DFT results

orthorhombic AgCuIn₂Se₄ (space group Ama2)
functional: DFT (PBE)
mean atomic volume: 27.3 Å³/atom

orthorhombic Sn₃SiO₈ (space group Immm)
functional: revPBE
mean atomic volume: 11.9 Å³/atom

tetragonal Hf₂Ag (space group I4/mmm)
functional: r2SCAN meta-GGA
mean atomic volume: 20.3 Å³/atom

hexagonal La₆AgIn (space group P-6m2)
functional: MACE-MPA-0 (machine-learned potential)
mean atomic volume: 31.8 Å³/atom

LaAgO2 (space group R-3m), at 2.5 GPa
functional: DFT (PBEsol)
mean atomic volume: 18.5 Å³/atom

Pt4Pb3Si3 (space group P-6m2)
functional: DFT (PBE)
mean atomic volume: 22.5 Å³/atom

orthorhombic ScNbH₂ (space group Pmmm)
functional: DFT (PBEsol)
mean atomic volume: 11.3 Å³/atom

trigonal ZnCd₅Te₆ (space group P31m), biaxially strained by -1% in the (0001) plane
functional: PET-MAD-S 1.6 (machine-learned potential)
mean atomic volume: 33.6 Å³/atom

inverse spinel Cd2SnO4 (space group Imma)
functional: PET-OMAD-S (machine-learned potential)
mean atomic volume: 14.0 Å³/atom
expt.: Cd2SnO4 (Pbam): volume 12.51 Å³/atom (diffraction)

4H-zinc sulfide, biaxially strained by +1.6% in the (0001) plane
functional: DFT (PBE)
mean atomic volume: 20.6 Å³/atom
expt.: unstrained ZnS (4-layer polytype, P63mc): volume 19.81 Å³/atom (diffraction)

rock-salt LaTe (space group Fm-3m)
functional: PET-MAD-S 1.6 (machine-learned potential)
mean atomic volume: 33.5 Å³/atom
expt.: volume 33.32 Å³/atom (diffraction)

α-sodium hydroxide (space group Cmcm)
functional: DFT (PBEsol)
mean atomic volume: 10.3 Å³/atom
expt.: NaOH (P21/m): volume 10.98 Å³/atom (diffraction)

monoclinic NbWGe₂Si₂ (space group Cm), biaxially strained by +2% in the (001) plane
functional: SevenNet-l3i5 (machine-learned potential)
mean atomic volume: 15.2 Å³/atom

cubic KZn₂ (space group Fd-3m)
functional: r2SCAN meta-GGA
mean atomic volume: 23.5 Å³/atom

monoclinic InGa₂AlSb₄ (space group Pm)
functional: DFT (PBEsol)
mean atomic volume: 30.2 Å³/atom

tetragonal Ba₃Pb₂O₇ (space group I4/mmm)
functional: MACE-MPA-0+D3(BJ) (machine-learned potential)
mean atomic volume: 17.2 Å³/atom